ordered Ga$_{0.5}$Al$_{0.5}$Sb (space group R3m) was studied in PBE, where its average volume per atom equals 30.1 Å³ per atom.
Within PBEsol, In$_{3}$P$_{2}$Sb (space group Imm2) is found to have an average volume per atom of 28.2 Å³ per atom.
Within MACE-MPA-0 (machine-learned potential), Ge3SiO8 (space group C2) is found to have an average volume per atom of 15.9 Å³ per atom.
Within SevenNet-0 (machine-learned potential), In2GeSiO7 (space group Cm) is found to have an average volume per atom of 12.9 Å³ per atom.
Within MACE-MPA-0 (machine-learned potential), Sn$_{5}$PbCd$_{2}$Se$_{2}$Te$_{6}$ (space group Fmmm) is found to have an average volume per atom of 30.8 Å³ per atom.
PbCdTe2 (space group R3m) was studied in PBE+D3(BJ), where its average volume per atom equals 37.1 Å³ per atom.
In experiments on PdSe2 (Pbca), the volume is 21.20 Å³/atom (diffraction). Within LDA, cubic PdSe$_{2}$ is found to have an average volume per atom of 18.9 Å³ per atom.
In the lab, NbO (Pm-3m) shows a volume of 12.44 Å³/atom (diffraction). NbO (space group Pm-3m) was studied in PBE, where its average volume per atom equals 12.7 Å³ per atom.
Experiment gives GaAs (F-43m) a volume of 22.59 Å³/atom (diffraction). Within PBEsol, zinc-blende GaAs (space group F-43m) is found to have an average volume per atom of 22.7 Å³ per atom.
Within PBE, BaCaLiMgZn$_{2}$ (space group Pm) is found to have an average volume per atom of 26.0 Å³ per atom.
Within PBEsol, Ba2ZrSnO6 (space group P4/mmm) is found to have an average volume per atom of 14.4 Å³ per atom.
Within PBEsol, In5Sb4Bi (space group R3m) is found to have an average volume per atom of 35.3 Å³ per atom.